Simulation summary

## K2P3 (Fddd)
LDA results
theoretical max. energy gap near E$_{F}$: 0.822 eV
theoretical energy separation between the highest filled and lowest empty states: 0.822 eV

## Rb$_{2}$PdBr$_{4}$Cl$_{2}$ (I4/mmm, no. 139), neutral vacancy on the Cl sublattice ($\mathrm{V_{Cl}}$), 36-atom host supercell
HSE06 results
theoretical max. energy gap near E$_{F}$: 1.241 eV
theoretical energy separation between the highest filled and lowest empty states: 1.241 eV
total spin magnetic moment of the cell: 1 μ_B
largest atomic spin magnetic moment: 0.515 μ_B

## ordered Mg$_{0.5}$Cd$_{0.5}$Se$_{0.75}$Te$_{0.25}$ (Cm, no. 8), neutral vacancy on the Cd sublattice ($\mathrm{V_{Cd}}$) (next to 2 Se and 2 Te), 32-atom host supercell
evGW0@r²SCAN results
theoretical max. energy gap near E$_{F}$: 2.240 eV
theoretical energy separation between the highest filled and lowest empty states: 2.240 eV

## Sn$_{7}$Si$_{5}$ (Pm, no. 6)
r2SCAN results
theoretical max. energy gap near E$_{F}$: 0.236 eV
theoretical energy separation between the highest filled and lowest empty states: 0.236 eV

## β-CuCNS (R3m)
DD-r²SCANH results
theoretical max. energy gap near E$_{F}$: 4.298 eV
theoretical energy separation between the highest filled and lowest empty states: 4.298 eV
lab value: band gap = 3.6 eV (beta, hexagonal (rhombohedral), powder, UV-visible absorption)

## TaCl$_{3}$Br (Immm, no. 71)
r²SCAN+D3(BJ) results
theoretical max. energy gap near E$_{F}$: 1.415 eV
theoretical energy separation between the highest filled and lowest empty states: 1.415 eV

## ordered Mg$_{0.5}$Hg$_{0.5}$S (I$\bar{4}$2d, no. 122), neutral vacancy on the Mg sublattice ($\mathrm{V_{Mg}}$), 40-atom host supercell
HSE06 results
theoretical max. energy gap near E$_{F}$: 1.823 eV
theoretical energy separation between the highest filled and lowest empty states: 0.000 eV
total spin magnetic moment of the cell: 2 μ_B
largest atomic spin magnetic moment: 0.278 μ_B

## Zn4STe3 (I-42m), P substituting for S, 1 in 4
PBEsol results
theoretical max. energy gap near E$_{F}$: 1.162 eV
theoretical energy separation between the highest filled and lowest empty states: 0.000 eV